First-principles data

r2SCAN meta-GGA gives silver cadmium gallium sulfide (AgCd$_{2}$GaS$_{4}$) (Pmn2$_{1}$, no. 31) a calculated band gap of 1.6 eV. Experimentally, it has a band gap of 2.28 eV (single crystal, 297 K, optical absorption edge).

DFT (PBEsol) predicts that strontium magnesium oxide (SrMgO$_{2}$) (P4/nmm, no. 129) has a mean electron effective mass of 0.55 m_e.

PET-OMat-S (machine-learned potential) predicts that Ti3Pt (Pm-3n) (+3% shear strain between [001] and [110]) has a lowest optical phonon at the zone centre (negative if imaginary) of 111.0 cm⁻¹.

PET-OMat-S (machine-learned potential) predicts that yttrium titanium gallium germanide (Y$_{4}$Ti$_{4}$Ga$_{3}$Ge) (I4mm, no. 107) (remark: without LO-TO splitting) has a highest zone-center phonon frequency of 241 cm-1.

DFT (PBEsol) gives CsRbCaClI$_{3}$ (Imm2, no. 44) a formation energy of -1.9 eV/atom.

PBEsol+DMFT predicts that intermetallic CoCu$_{5}$ (P4/mmm, no. 123) (under uniaxial strain of +2.25% in the [001] direction) has a largest lasting moment of a d shell in the paramagnet of 1.183 μB, a largest instantaneous moment of a d shell of 1.683 μB and a mass enhancement of the quasiparticles of 3.107.

HSE06 hybrid DFT predicts that Ga$_{5}$AlP$_{4}$Sb$_{2}$ (Pmm2, no. 25) has a volume of 23 Å³/atom.

SOGGA11-X predicts that β-TeO$_{3}$ ((0001) in-plane biaxial strain of -3%, no out-of-plane cell relaxation) has a calculated band gap of 5.6 eV. In the lab, unstrained TeO3 (R-3c) shows a band gap of 3.1 eV (reanalysis of a published diffuse reflectance spectrum).

RPA@r2SCAN predicts that intermetallic LaTaNbIr$_{2}$ (F222, no. 22) has an energy of mixing from LaTa2Ir2 and LaNb2Ir2 in the I4/mmm structure of 3.132 meV/atom.

LAK gives strontium calcium indium nitride (Sr$_{2}$CaInN) (P4/mmm, no. 123) a density of states within about 0.2 eV of the Fermi level of 0.784 states/eV per atom.

PBE0 predicts that Cs2Pt (Fm-3m) has a calculated band gap of 2.7 eV.

PET-MAD-S 1.6 (machine-learned potential) predicts that Zr2CoSi2 (C2/m) (-0.8% uniaxial strain along [010]) has a lowest optical phonon at the zone centre (negative if imaginary) of 121.0 cm⁻¹.

DFT (PBEsol) predicts that yttrium cobalt phosphide (YCo$_{2}$P$_{2}$) (I4/mmm, no. 139) has a lowest optical phonon at the zone centre (negative if imaginary) of 175.8 cm⁻¹.

MACE-MPA-0 (machine-learned potential) predicts that LuSbO$_{4}$ (I4$_{1}$/a, no. 88) has a volume of 12 Å³/atom.

PET-OMAD-S (machine-learned potential) predicts that RbLiMgTe2 (I-4m2) has an elastic constant C44 of 7.03 GPa, a Poisson's ratio (Hill average) of 0.271, a longitudinal speed of sound in a polycrystal of 2.877 km/s, a transverse speed of sound in a polycrystal of 1.613 km/s and an elastic Debye temperature of 170.2 K.

HSE06 hybrid DFT gives intermetallic TiMoCu (P4/nmm, no. 129) a bulk modulus of 181 GPa.

WC gives NaHS (Cmcm, no. 63) a calculated smallest direct gap of 2.940 eV.

DFT-LDA gives Y3CuZn2 (P-3m1) a volume of 20 Å³/atom.

DFT (PBEsol) predicts that intermetallic FePb (P6/mmm, no. 191) has a density of states within about 0.2 eV of the Fermi level of 0.775 states/eV per atom, a spin polarisation near the Fermi level of -22.88 % and a largest spin moment on one atom of 2.328 μB.

DFT (PBEsol) predicts that intermetallic Mg$_{2}$AgAl (P6$_{3}$/mmc, no. 194) (using the Mg$_{2}$PdAl cell parameters) has a density of states within about 0.2 eV of the Fermi level of 0.273 states/eV per atom.

r2SCAN meta-GGA gives coloradoite (HgTe) (under uniaxial strain of +2% in the [111] direction) an energy relative to the unstrained cell of 2.234 meV/atom and a uniaxial stress, positive in tension of 1.044 GPa.

BEEF-vdW gives Zr$_{2}$CN$_{4}$ (P$\bar{3}$m1, no. 164) a calculated band gap of 2.0 eV.

PET-OMat-S (machine-learned potential) gives mercury hafnium nitride (HgHfN$_{2}$) (R$\bar{3}$m, no. 166) (remark: without LO-TO splitting) a highest zone-center phonon frequency of 705 cm-1.

BEEF-vdW gives BaSrO4 (Cmmm) (+0.5% biaxial strain in the (100) plane) a volume of 16 Å³/atom.